Simulation summary

stolzite (O4PbW) by rSCAN (remark: doubtful: it includes the strain energy of another functional's geometry) => formation energy from the elements -2.10 eV/atom [measured: formation enthalpy -1121 kJ/mol (298 K, Kubaschewski's thermochemical tables)]
ZnCd5O6 (P31m) by PBEsol => formation energy from the elements -1.10 eV/atom
InSe (R3m) by LDA (remark: doubtful: it includes the strain energy of another functional's geometry) => formation energy from the elements -0.47 eV/atom [measured: formation enthalpy -118 kJ/mol (at 298 K)]
AgMn2Ni (P4/mmm) by MACE-MPA-0 (machine-learned potential) => formation energy from the elements 0.11 eV/atom
ordered In0.125Ga0.625Al0.25P (I-4) by PBE => formation energy from the elements -0.44 eV/atom
AsIn4N2Sb (Pmm2) by LDA => formation energy from the elements 0.02 eV/atom
GeBi2Te4 (R3m), sheet, 1 layer by LDA => formation energy from the elements -0.10 eV/atom
BiBrSe (Pnma) by PET-OMAD-S (machine-learned potential) => formation energy from the elements -0.61 eV/atom
AgAlO2 (Pna2_1) by PBE (remark: doubtful: it includes the strain energy of another functional's geometry) => formation energy from the elements -1.82 eV/atom
PdPt7Se8 (Pm) by LDA (remark: doubtful: it includes the strain energy of another functional's geometry) => formation energy from the elements -0.28 eV/atom
La2InGa11 (Cm) by PET-OMat-S (machine-learned potential) => formation energy from the elements -0.35 eV/atom
Hf6S6SeTe5, sheet by PBE (remark: doubtful: it includes the strain energy of another functional's geometry) => formation energy from the elements -1.23 eV/atom
LaSc7 (P-6m2) by PET-OMat-S (machine-learned potential) => formation energy from the elements 0.04 eV/atom
Co3Mn2Ni3 (P-4m2) by vdW-DF-cx (remark: doubtful) => formation energy from the elements 0.00 eV/atom
Ge2NiPd (Pmn2_1) by RPBE (remark: doubtful: it includes the strain energy of another functional's geometry) => formation energy from the elements -0.29 eV/atom
S4Se2Sn3 (P-1) by LDA => formation energy from the elements -0.47 eV/atom
Mg5Zn3 (Amm2) by PBEsol => formation energy from the elements -0.03 eV/atom
SSe5Sn2Zr, sheet by WC (remark: doubtful: it includes the strain energy of another functional's geometry) => formation energy from the elements -0.66 eV/atom
Ge4Si7Sn3 (Cm) by PET-MAD-S 1.6 (machine-learned potential) => formation energy from the elements 0.08 eV/atom
ordered Cs1.5Rb0.5O (Pn-3m) by MACE-MPA-0 (machine-learned potential) => formation energy from the elements -0.98 eV/atom
AgAsK2 (Cmcm) by PBE+D3(BJ) (remark: doubtful: it includes the strain energy of another functional's geometry) => formation energy from the elements -0.38 eV/atom
NbTe8W3 (Pm) by LDA (remark: doubtful: it includes the strain energy of another functional's geometry) => formation energy from the elements -0.20 eV/atom
Ga3O6Sc (R3) by LDA (remark: doubtful: it includes the strain energy of another functional's geometry) => formation energy from the elements -2.47 eV/atom
ordered In0.5Ga0.25Al0.25P (Amm2) by PBE => formation energy from the elements -0.37 eV/atom
ordered In0.25Ga0.75S, sheet by PET-MAD-S 1.6 (machine-learned potential) => formation energy from the elements -0.75 eV/atom
Pt3Th (P6_3/mmc) by PBEsol => formation energy from the elements -1.06 eV/atom
O6SnTi2 (C222) by PBE (remark: doubtful: it includes the strain energy of another functional's geometry) => formation energy from the elements -2.42 eV/atom
PbSnO2 (P4mm) by MACE-MPA-0 (machine-learned potential) (remark: doubtful: it includes the strain energy of another functional's geometry) => formation energy from the elements -1.34 eV/atom
AuScSi (P-6m2) by r2SCAN => formation energy from the elements -0.82 eV/atom
HfTi4N5 (R-3m) by r2SCAN => formation energy from the elements -1.92 eV/atom
PbS3Zr (Pnma) by r2SCAN (remark: doubtful: it includes the strain energy of another functional's geometry) => formation energy from the elements -1.35 eV/atom
Bi2Te3 (R-3m) by MACE-MPA-0+D3(BJ) (machine-learned potential) => formation energy from the elements -0.25 eV/atom [measured: formation enthalpy -79.21 kJ/mol (powder, 298 K, EMF of concentration cells)]